DFT results

When Al2 Ga1 N3 (space group P3m1, no. 156) is calculated with DFT-r2SCAN (remark: without LO-TO splitting), the highest zone-center phonon is 850 cm⁻¹.

We ran PBE+D3(BJ) on Al2 Mg1 S2 Se2 (space group R-3m, no. 166) (-1.6% equibiaxial strain in (0001)) (remark: without LO-TO splitting) and found that its highest zone-center phonon is 583 cm⁻¹.

We ran EAM (force field) on Au8 Mg3 Pd1 (space group P-4m2, no. 115) (remark: without LO-TO splitting) and found that its highest zone-center phonon is 221 cm⁻¹.

Measurements on Ba2CaMoO6 (Fm-3m) find a highest zone-centre phonon of 802 cm⁻¹ (powder, Raman). When cubic double perovskite Ba<sub>2</sub>CaMoO<sub>6</sub> is calculated with DFT-PBEsol (remark: without LO-TO splitting), the highest zone-center phonon is 801 cm⁻¹.

When Hf1 N1 (space group P6<sub>3</sub>/mmc, no. 194) is calculated with DFT-PBE (remark: without LO-TO splitting), the highest zone-center phonon is 640 cm⁻¹.

When an isolated sheet of Ni1 O1 (strained +1% along both in-plane axes) is calculated with PET-OMat-S (machine-learned potential) (remark: without LO-TO splitting), the highest zone-center phonon is 488 cm⁻¹.

We ran DFT-PBE on Al1 As2 In2 N1 (space group I-4m2, no. 119) (remark: without LO-TO splitting) and found that its highest zone-center phonon is 406 cm⁻¹.

In experiments on SrS (Fm-3m), the zone-centre TO phonon is 194 cm⁻¹ (NaCl type). We ran DFT-r2SCAN on rock-salt SrS (space group Fm-3m, no. 225) (remark: without LO-TO splitting) and found that its highest zone-center phonon is 185 cm⁻¹.

We ran EAM (force field) on Cu1 Ti1 (space group P-6m2, no. 187) (remark: doubtful: it relaxed to a cell whose proportions differ from the given one's by over 8%; without LO-TO splitting) and found that its highest zone-center phonon is 282 cm⁻¹.

We ran DFT-r2SCAN on Ga2PAs (space group Pmn21) (+1% biaxial strain in the (001) plane) (remark: without LO-TO splitting) and found that its highest zone-center phonon is 365 cm⁻¹.

When KLaSn2O6 (space group P4/mmm) is calculated with DFT-r2SCAN (remark: without LO-TO splitting), the highest zone-center phonon is 759 cm⁻¹.

In experiments on unstrained Ge1 N2 Zn1 (Pna21), the highest zone-centre phonon is 785.9 cm⁻¹ (single crystal, polarized micro-Raman). We ran DFT-PBE on Ge1 N2 Zn1 (space group R3m, no. 160) (+1.5% [11-20]/[1-100] shear strain) (remark: without LO-TO splitting) and found that its highest zone-center phonon is 742 cm⁻¹.